DFT results

r²SCAN+D3(BJ) gives the (110) surface plane of cubic Mg1 Rh2 Si1 [Fm-3m] (4.2 Å film) a calculated band gap of 0.00 eV.

LDA gives the (110) surface plane of tetragonal Ca1 Sr4 Te5 [I4/mmm] (6.6 Å film) an ionization potential of 4.78 eV.

PBEsol+DMFT gives the (11-20) surface plane of rhombohedral Cu1 Fe1 Sb1 [R3m] (4.1 Å film) a largest screened d-shell local moment in the paramagnetic phase of 2.871 μ_B and a largest instantaneous d-shell magnetic moment of 2.958 μ_B.

SOGGA11 gives monoclinic Rh8 V3 W1 [C2/m] (remark: doubtful: it includes the strain energy of another functional's geometry) a formation energy referenced to the I4/mmm phases of WRh2 and VRh2 of -3.290 meV/atom.

r²SCAN+rVV10 gives the (0001) surface of Fe3As [P63/mmc] (8.4 Å film) a magnetic moment of 2.10 μ_B/atom.

r2SCAN predicts that trigonal Au2 Ga1 Sc1 Zn2 [P-3m1] has a formation energy from the elements of -0.44 eV atom⁻¹.

r²SCAN+rVV10+SOC predicts that the (100) surface plane of tetragonal Cu1 Nb3 Ru4 [I4/mmm] (11.0 Å film) has a DOS within ~0.2 eV of E_F of 0.578 states/eV per atom.

optB88-vdW gives the neutral boron vacancy in tetragonal B1 Se4 Y5 [I4/m] (40-atom cell) a DOS within ~0.4 eV of E_F of 0.377 states/eV per atom.

r2SCAN predicts that orthorhombic Cu1 La2 Pd2 [Immm] (remark: without LO-TO splitting) has a top zone-centre optical mode of 169 cm⁻¹.

r²SCAN+D3(BJ) gives orthorhombic Mg3 O4 Zn1 [Imm2] a mean atomic volume of 10.9 Å3/atom.

PBEsol+DMFT gives monoclinic Bi2 Cl2 Mg1 Mn1 S4 [C2/m] (remark: not the ground state) a largest screened d-shell local moment in the paramagnetic phase of 4.788 μ_B and a largest instantaneous d-shell magnetic moment of 4.811 μ_B.

r2SCAN gives cubic Co2 La1 [Fd-3m] (remark: doubtful) a DOS within ~0.4 eV of E_F of 0.782 states/eV per atom, a DOS spin polarization near E_F of -43.44 % and a largest on-site spin moment of 0.997 μ_B.

PET-OMat-S (machine-learned potential) predicts that the neutral palladium vacancy in cubic Ni4 Pd1 Pt1 [F-43m] (24-atom cell, from the pure elements) has a ΔE_f of 1.82 eV.

HSE06 gives tellurium incorporated on the selenium sublattice (4-fold site) in tetragonal In1 Rh4 Se8 [I-4m2] (1 in 16) a DOS within ~0.4 eV of E_F of 0.337 states/eV per atom.

PBEsol predicts that a neutral cobalt antisite on the hafnium site (20-fold site) in monoclinic Co7 Hf3 Ni2 [C2/m] (36-atom cell) has a DOS within ~0.4 eV of E_F of 1.276 states/eV per atom, a DOS spin polarization near E_F of -35.41 %, a net spin magnetization integrated over the cell of 21.36 μ_B and a largest on-site spin moment of 1.777 μ_B.

r2SCAN gives a neutral Ga vacancy (site 2 of 7) in Ga7P4AsSb2 [Cm] (28-atom cell, from the pure elements) a ΔE_f of 3.98 eV.

r²SCAN+rVV10 predicts that the (001) surface of Zr2BN [Cmcm] (12.7 Å film) has a surface energy γ of 2.85 J/m2.

PBEsol gives the (010) surface plane of monoclinic Ag1 Au6 Ba2 Zn1 [C2/m] (10.3 Å film) a vacuum work function of 4.09 eV.

PBEsol predicts that tetragonal Se1 Sn1 [I4/m] has a mean atomic volume of 31.7 Å3/atom. In the lab, Se1 Sn1 (Fm-3m) shows a volume of 27.27 Å³/atom (diffraction).

r2SCAN predicts that molybdenum incorporated on the niobium sublattice in cubic double perovskite Sr2AlNbO6 (1 in 4) has a ΔE_sub of 3.56 eV.

HSE06 gives a film, in (110) orientation, of Cd1 S2 Zn1 (about 10 Å thick ({21-30} on the underlying hexagonal axes), with O for the outermost S) a calculated E_g^dir of 3.050 eV.

MACE-MPA-0 (machine-learned potential) predicts that orthorhombic As1 Fe2 La1 N1 [Cmcm] has a mean atomic volume of 14.5 Å3/atom.

r2SCAN predicts that the neutral silver vacancy (next to 10 Ag and 2 Rh) in tetragonal Ag8 Rh1 [I4/mmm] (27-atom cell) has a DOS within ~0.4 eV of E_F of 0.458 states/eV per atom.

HISS gives the (010) surface of Pb3CdSSe3 [Cm] (4.2 Å film) a calculated band gap of 2.72 eV.